Simulation summary

1. rhombohedral magnesium metagermanate (R3), R3 site ordering, fraction of unlike pairs = 62%: DFT (PBEsol) calculated bandgap energy 1.50 eV [experimental value: MgGeO3 (Pbca): optical gap 5.68 eV (polycrystal, 295 K, diffuse reflectance)]
2. triclinic C<sub>5</sub>H<sub>7</sub>N<sub>11</sub>O<sub>6</sub> (P-1): HSE06+D3(BJ) (remark: doubtful: the cell isn't fully relaxed) calculated bandgap energy 3.14 eV
3. tetragonal ordered CaPd<sub>2</sub>As<sub>1.5</sub>Sb<sub>0.5</sub> (P-4m2): HSE12s calculated bandgap energy 0.00 eV
4. K3NaAu2Sb2 (Pm): hybrid DFT (HSE06) calculated bandgap energy 1.20 eV
5. chromium(III) oxychloride, sheet, uniaxially strained in-plane by -1%, normal to a shortest lattice vector: DFT (PBEsol) calculated bandgap energy 0.61 eV
6. W4Se5Te3 (Cm): HSE06@PBE calculated bandgap energy 1.28 eV
7. orthorhombic Ni<sub>6</sub>CoFeB<sub>4</sub> (Amm2), pressurized to 12 GPa: SCAN calculated bandgap energy 0.00 eV
8. triclinic RbB<sub>3</sub>S<sub>5</sub> (P1): hybrid DFT (HSE06) calculated bandgap energy 3.60 eV
9. orthorhombic InAg<sub>2</sub>F<sub>5</sub> (Cmcm), -0.5% (010) biaxial strain: hybrid DFT (HSE06) calculated bandgap energy 2.88 eV
10. trigonal FeAcKH<sub>6</sub> (P3m1): DFT (PBEsol) calculated bandgap energy 0.79 eV
11. wolframite-type MgMoO4 (P2/c): MN12-SX calculated bandgap energy 4.22 eV [experimental value: MgMoO4 (C2/m): band gap 4.97 eV (single crystal, optical absorption edge)]
12. monoclinic TaBiBa<sub>2</sub>O<sub>6</sub>, -4.5% uniaxial strain parallel to [010]: PBE0 calculated bandgap energy 3.91 eV [experimental value: TaBiBa2O6 (R-3): band gap 3.2 eV (film, 40 nm, optical absorption)]